Calculations on TiNiSb [P4/nmm] with DFT-r2SCAN yield a density ρ of 7.613 g/cm³, an average nearest-neighbor distance of 2.618 Å, an a-axis length of 4.013 Å, a c-axis lattice parameter of 6.186 Å and an avg. NN distance at the Ni site (12 neighbors) of 2.708 Å.
With PET-OMAD-S (machine-learned potential), we obtain for In<sub>2</sub>SeI<sub>4</sub> [I4/mmm] a formation energy of -0.35 eV/atom.
Calculations on BeCd<sub>3</sub>Te<sub>3</sub>Se [R3m] with DFT-HSE06 yield a calculated energy band gap of 1.87 eV.
Calculations on NaYSeTe [I212121] with SevenNet-0 (machine-learned potential) (remark: without LO-TO splitting) yield a highest phonon wavenumber at q = 0 (without LO–TO splitting) of 209 cm⁻¹.
With PET-OMat-S (machine-learned potential), we obtain for InGa5Sb6 [P3m1] a cell volume per atom of 31.1 Å³ per atom.
Calculations on GaB<sub>2</sub>N<sub>2</sub>P [I-4m2] with SevenNet-0 (machine-learned potential) (remark: doubtful: it relaxed to a cell whose proportions differ from the given one's by over 8%) yield a bulk modulus B of 166 GPa.
Calculations on PdAu<sub>2</sub>In [P4/mmm] with DFT-r2SCAN yield a cell volume per atom of 17.4 Å³ per atom.
Calculations on ordered Zr<sub>0.5</sub>Ti<sub>0.5</sub>SnSSe<sub>3</sub> [Cm] with PET-MAD-S 1.6+D3(BJ) (machine-learned potential) yield a cell volume per atom of 24.2 Å³ per atom.
Calculations on Ge<sub>5</sub>C [P2<sub>1</sub>] (uniaxially strained by +1.5% along [010]) with HISS (remark: doubtful: it relaxed to a cell whose proportions differ from the given one's by over 8%) yield a calculated energy band gap of 0.00 eV.
Calculations on PbCrF6 [R-3] with DFT-PBEsol yield an average nearest-neighbor distance of 1.905 Å and an avg. NN distance at the Cr site (6 neighbors) of 1.827 Å.
Calculations on c-elemental silicon with AFQMC yield a cell volume per atom of 20.1 Å³ per atom. As measured, Si (Fd-3m) has a volume of 20.02 Å³/atom (300 K, diffraction).
Calculations on ordered NiTe<sub>0.25</sub>S<sub>0.75</sub> [Pm] (uniaxially strained by -0.75% along [100]) with TM yield a density of states within about 0.2 eV of the Fermi energy of 0.727 states/eV per atom.
With M06-SX, we obtain for Rb<sub>2</sub>MnI<sub>4</sub> [I4/mmm] (biaxial ε<sub>∥</sub> = -1.5%, (001) plane) a magnetic moment of 0.00 μB per atom.
Calculations on HgGeS [P3m1] (-1.2% biaxial strain in the (0001) plane) with DFT (LDA) (remark: doubtful: it relaxed to a cell whose proportions differ from the given one's by over 8%) yield a cell volume per atom of 22.0 Å³ per atom.
Calculations on triclinic BeCdGeS3O [P1] (+1% biaxial strain in the (010) plane) with DD-RSH-CAM yield a calculated min. direct gap of 3.691 eV.
Calculations on ordered K<sub>2</sub>Te<sub>0.5</sub>Se<sub>0.5</sub> [P4/mmm] with DFT-PBEsol (remark: doubtful) yield a hole eff. mass (directional harmonic avg.) of 2.342 m_e.
Calculations on MgTi<sub>2</sub>Pd<sub>3</sub> [P4/mmm] with DFT (LDA) yield a cell volume per atom of 14.7 Å³ per atom.
With DFT (LDA), we obtain for ordered In<sub>0.4</sub>Al<sub>0.6</sub>P<sub>0.4</sub>As<sub>0.6</sub> [R3m] a cell volume per atom of 23.5 Å³ per atom.
Calculations on InGa<sub>2</sub>N<sub>3</sub> [P3m1] (biaxial ε<sub>∥</sub> = +1.2%, (0001) plane) with DFT-r2SCAN yield a cell volume per atom of 13.0 Å³ per atom.
Calculations on ordered Ge<sub>0.375</sub>Si<sub>0.625</sub> [P-4m2] with HSE12s yield a calculated min. direct gap of 1.126 eV.
With sX-LDA, we obtain for ordered MgS<sub>0.5</sub>Te<sub>0.5</sub> [P3m1] (uniaxially strained by -2% along [0001]) a cell volume per atom of 26.0 Å³ per atom.
With LDA+SOC, we obtain for PtTiCu<sub>2</sub> [Cmmm] a density of states within about 0.2 eV of the Fermi energy of 0.623 states/eV per atom.
Calculations on Hf<sub>2</sub>Ti<sub>3</sub>Pt [R-3m] with DFT-r2SCAN yield a density ρ of 10.55 g/cm³, an average nearest-neighbor distance of 2.776 Å, an a-axis length of 5.495 Å, a c-axis lattice parameter of 12.56 Å and an avg. NN distance at the Ti site (6 neighbors) of 2.707 Å.
With DFT-PBEsol, we obtain for B2 AuMg [Pm-3m] a density of states within about 0.4 eV of the Fermi energy of 0.276 states/eV per atom and an ω<sub>max</sub>(Γ) of the simulation cell of 258.9 cm⁻¹.